First-principles data

| Compound | Symmetry | Case | Method | Result | measured |
|---|---|---|---|---|---|
| 1T-titanium diselenide | - | Bi atom occupying a Ti lattice site (Bi_Ti), sublattice concentration 1/9 | PBE+D3(BJ) | cell length a 3.580 Å; unit cell dimension c 5.805 Å; mean dopant–neighbour distance over the 6 closest atoms 2.794 Å; volume change per atom 5.077 % | - |
| Sn2TiO4 | P42/mbc, #135 | - | DFT-PBEsol | cell length a 8.474 Å; unit cell dimension c 5.915 Å | a = 8.492, c = 5.923 Å (X-ray diffraction) |
| niobium | - | Pb substitutional (Pb_Nb), sublattice concentration 1/32 | DFT-r2SCAN | cell length a 3.312 Å; mean dopant–neighbour distance over the 8 closest atoms 2.951 Å; volume change per atom 0.854 % | - |
| AuCuSn2 | P-6m2, #187 | - | DFT-PBEsol | cell length a 4.228 Å; unit cell dimension c 10.53 Å | - |